DFT results

[HSE06] Ag₅PS₄Cl₂ (space group #38): theoretical band gap = 2.54 eV; vs lab value: optical gap 2.71 eV (at room temperature, by diffuse reflectance)